Calculated properties

Compound, Space group, Case, Functional, Remark, Result, expt.
ThPd, Pnma, -, DFT (r2SCAN), -, net spin moment 0.00 μB per atom, -
LiY2Pt, Fm-3m, -, DFT (r2SCAN), -, cell volume per atom 21.8 A^3/atom, -
Se2S3Cl2, C2, -, r2SCAN+D4, -, formation energy -0.09 eV/atom, -
Na2SiH6, Fm-3m, -, DFT (r2SCAN), -, net spin moment 0.00 μB per atom, -
barium monosulfide, Pm-3m, -, GW (G0W0@HSE06), -, calculated band gap Eg 3.19 eV, "BaS (rock salt, Fm-3m): band gap 3.8 eV"
Cs2KLaCl6, Fm-3m, -, r2SCAN0, -, net spin moment 0.00 μB per atom, -
Fe2WO6, Pbcn, -, r2SCAN+U+rVV10, -, maximum magnetic moment on an individual atom 3.95 Bohr magnetons; net magnetization 0.00 T; magnetic energy difference ΔE = E_other − EFM (lowest-energy other order) -101 meV per magnetic atom, -
CaMg4ZnP4, P3m1, -, r2SCAN+rVV10, -, lowest zone-center optical phonon frequency 84 cm⁻¹; maximum zone-center phonon frequency with LO-TO splitting 412 cm⁻¹, -
ferrous molybdate, I41md, -, r2SCAN+U, -, maximal altermagnetic spin-splitting energy 0.69 eV; mean altermagnetic spin-splitting energy ⟨ΔE⟩ 0.124 eV; energy of the lowest non-altermagnetic order relative to the lowest altermagnetic order 5.4 meV per magnetic atom, -
lead hafnium oxide, Imma, -, hybrid DFT (HSE06), -, cell volume per atom 13.9 A^3/atom, PbHfO3 (Pbam): volume 13.97 Å³/atom (diffraction)
La2H2Se, P-3m1, -, DFT (r2SCAN), -, formation energy -1.37 eV/atom, -
MnCoRhP, P4/nmm, -, DFT (r2SCAN), -, cell volume per atom 12.2 A^3/atom, -
CeY2Pt3, Cmcm, -, DFT (r2SCAN), the magnetic order is undecided, maximum magnetic moment on an individual atom 0.80 Bohr magnetons; net magnetization 0.00 T; magnitude of the spin polarisation P at the Fermi energy 0.0 %; magnetic energy difference ΔE = E_other − EFM (lowest-energy other order) -1 meV per magnetic atom, -
TiIr, P4/mmm, -, DFT (PBE), -, formation energy -0.85 eV/atom, -
Ce3Co2B2N3, I4/mmm, -, DFT (r2SCAN), -, formation energy -1.19 eV/atom, -
KCuO, Cmcm, -, hybrid DFT (HSE06), -, cell volume per atom 22.0 A^3/atom, KCuO (I-4m2): volume 19.82 Å³/atom (diffraction)
AgInSiTe4, I-4, -, DFT (r2SCAN), -, cell volume per atom 34.1 A^3/atom, -
Mg4MnO5, I4/m, "double counting: following, kelvin: 600", "PBEsol+DMFT at 600 K with no U on the anions, paramagnetic", -, DMFT bandgap Eg in the PM phase 2.2 eV; maximum persistent local magnetic moment along one axis in the paramagnetic state (DMFT) 4.8 Bohr magnetons; largest instantaneous local magnetic moment along one axis from DMFT 4.78 Bohr magnetons, -
ordered Mg0.5Zn0.5P2, P21/c, -, DFT (r2SCAN), -, clamped-ion permittivity ε∞ computed with the r2SCAN functional 7.71, -
NaGdSe2, R-3m, -, r2SCAN+rVV10, -, cell volume per atom 25.6 A^3/atom, -
Si3Br7, P-1, -, r2SCAN+D4, -, net spin moment 0.00 μB per atom, -
LiSrF3, Pm-3m, -, DFT (r2SCAN), -, volumetric mass density 4.53 g/cm3; E_compound − E_competing phases 43 meV per atom; cohesion energy 4.97 eV/atom, -
Ti5S8, C2/m, -, DFT (PBE), -, volumetric mass density 3.48 g/cm3; E_compound − E_competing phases 0 meV per atom; cohesion energy 5.33 eV/atom; density of states at the Fermi level 0.52 per eV per atom, -
Ag2SrGeO4, I222, -, hybrid DFT (HSE06), -, calculated min. direct gap 2.19 eV; volumetric mass density 6.16 g/cm3; E_compound − E_competing phases 94 meV per atom, -